Q: What does MACE-MPA-0 (machine-learned potential) give for MgZn$_4$S$_2$Se$_3$ (R3m, no. 160)?
A: The formation enthalpy is -0.87 eV per atom.

Task: estimate the vdW-DF2 result for Ta$_2$WSi$_6$ (C222, no. 21).
Answer: mean density of states in a window of roughly ±0.2 eV centred on E$_F$ 0.270 states/eV per atom

Q: What does r2SCAN+D3(BJ) give for Ga$_2$AlP$_2$As (P3m1, no. 156)?
A: The CBM effective mass is 0.37 m₀.

Task: estimate the HSE06+D3(BJ) result for Al$_4$O$_4$I$_3$Br (Cm, no. 8) (using the Sc$_4$O$_4$I$_3$Br cell parameters).
Answer: calculated bandgap energy 2.81 eV

Q: What does r2SCAN meta-GGA give for Sc$_2$S$_2$Te (Immm, no. 71)?
A: The mean atomic volume is 25.3 Å³/atom.

Q: What does HSE06 hybrid DFT give for TiMnRhGe (F$\bar{4}$3m, no. 216) (-1.6% biaxial strain parallel to (001))?
A: The ρ$_{calc}$ is 9.052 g cm⁻³, the mean nearest-neighbour distance is 2.551 Å, the shortest center-to-vertex distance in the Ge coordination polyhedron is 2.551 Å, the maximum first-shell bond length around germanium is 2.551 Å and the strain along the (001) plane normal is 1.243 %.

Q: What does HSE06 hybrid DFT give for Sc2Au2CdCu (I4/mmm)?
A: The formation enthalpy is -0.57 eV per atom.

Q: What does r2SCAN meta-GGA give for LuPdAs (Pnma, no. 62)?
A: The formation enthalpy is -1.26 eV per atom.

Q: What does vdW-DF-cx give for H$_2$Mg$_2$O$_3$ (P$\bar{3}$m1, no. 164)?
A: The formation enthalpy is -2.15 eV per atom.

Task: estimate the DFT (PBEsol) result for Li2PbSSe2 (Cmc21).
Answer: mean atomic volume 24.9 Å³/atom

Q: What does HSE06 hybrid DFT give for Ga$_2$Al$_2$PAs$_3$ (Fmm2, no. 42) ((001) plane strained biaxially by +1.5%, remaining dimensions unchanged)?
A: The calculated minimum vertical band gap is 1.928 eV.

Task: estimate the DFT-LDA result for L12 NiPt$_3$.
Answer: mean density of states in a window of roughly ±0.2 eV centred on E$_F$ 1.610 states/eV per atom, Fermi velocity averaged over the Fermi surface 2.892 10⁵ m/s and largest on-site spin moment 0.610 μB

Task: estimate the HSE06+D3(BJ) result for In$_2$BiSbSe$_4$Te$_2$ (Cm, no. 8).
Answer: calculated bandgap energy 0.37 eV

Task: estimate the DFT (PBEsol) result for RhPtAl$_2$ (Cmmm, no. 65).
Answer: mean atomic volume 13.7 Å³/atom

Task: estimate the MACE-MPA-0 (machine-learned potential) result for Mg$_3$ZnZr$_4$Rh$_4$ (I4mm, no. 107).
Answer: modulus of rigidity (Hill average) 45.99 GPa, Hill Young's modulus E$_H$ 118.3 GPa, highest Gamma-point phonon wavenumber of the calculated cell 279.8 cm⁻¹, formation energy referenced to the P4/nmm phases of MgZrRh and ZnZrRh -5.936 meV per atom, polycrystalline Poisson's ratio ν (Hill average) 0.286 and aggregate compressional wave velocity V$_P$ 4.646 km/s

Task: estimate the BEEF-vdW result for K3YV2O8 (P-3m1).
Answer: mean atomic volume 17.3 Å³/atom
Experiment gives it a volume of 16.37 Å³/atom (293 K, diffraction).

Q: What does HISS+SOC give for Fr$_2$CuAgTiSe$_4$ (C222, no. 21)?
A: The CBM effective mass is 0.79 m₀.

Task: estimate the mTASK result for Cs$_2$HOCl (P2$_1$/m, no. 11).
Answer: CBM effective mass 0.69 m₀

Task: estimate the TM result for Ag$_4$In (C2/m, no. 12).
Answer: mean density of states in a window of roughly ±0.2 eV centred on E$_F$ 0.287 states/eV per atom

Task: estimate the PET-OMat-S (machine-learned potential) result for Cs$_2$HgI (Cmcm, no. 63) (using the Cs$_2$HgBr cell parameters) (remark: without LO-TO splitting).
Answer: top zone-centre optical mode 79 cm⁻¹

Task: estimate the rSCAN result for GaAlFe6Si4 (I4/mmm, tetragonal) (uniaxial [001] strain of -1.5%).
Answer: mean density of states in a window of roughly ±0.4 eV centred on E$_F$ 0.571 states/eV per atom

Q: What does r2SCAN meta-GGA give for CaAgGa$_2$Si (Imm2, no. 44) (using the CaCuGa$_2$Si cell parameters)?
A: The mean density of states in a window of roughly ±0.2 eV centred on E$_F$ is 0.185 states/eV per atom, the intraband plasma frequency ω$_p$ (isotropic average) is 4.901 eV and the (ρλ)_avg over directions is 20.05 10⁻¹⁶ Ω m².

Task: estimate the DFT (PBEsol) result for Sr$_2$ZnAsBi (P2$_1$/m, no. 11).
Answer: mean atomic volume 30.9 Å³/atom

Task: estimate the r2SCAN+rVV10 result for rock-salt InN (Fm$\bar{3}$m, no. 225) (under uniaxial strain of +1% in the [111] direction, other dimensions fixed).
Answer: calculated bandgap energy 0.35 eV
Measurements on unstrained InN (phase not stated) find a band gap of 0.7 eV (typical value).

Q: What does WC give for CdZn$_3$Se$_2$Te$_2$ (R3m, no. 160) (under uniaxial strain of +2.25% in the [11$\bar{2}$0] direction, other dimensions fixed)?
A: The E$_{strained}$ − E$_{unstrained}$ is 3.159 meV per atom and the axial stress under uniaxial loading (tensile positive) is 1.656 GPa.

Task: estimate the DFT (PBEsol) result for RbCdIrI$_2$Br$_2$Cl$_2$ (P1, no. 1).
Answer: mean atomic volume 34.0 Å³/atom

Q: What does r2SCAN meta-GGA give for Na2GeMoN4 (I-4) (+1.6% uniaxial strain along [001])?
A: The ⟨ε$_⊥$⟩ is -0.568 %.

Task: estimate the PET-MAD-S 1.6 (machine-learned potential) result for RuAg (Pm$\bar{3}$m, no. 221).
Answer: mean atomic volume 15.2 Å³/atom

Task: estimate the MS1 result for TaNbC (Fmmm, no. 69).
Answer: mean density of states in a window of roughly ±0.2 eV centred on E$_F$ 0.442 states/eV per atom

Q: What does DFT (PBEsol) give for TaNbAg (P4/nmm, no. 129)?
A: The formation enthalpy is 0.11 eV per atom.

Task: estimate the r2SCAN meta-GGA result for gray antimony (Sb) (sheared by +1.12% between the [1$\bar{1}$00] and [0001] axes).
Answer: calculated bandgap energy 0.00 eV
Experiment gives unstrained Sb (amorphous) a band gap of 0.1 eV.

Q: What does SCAN+rVV10 give for Sc2Y (I4/mmm)?
A: The formation enthalpy is 0.07 eV per atom.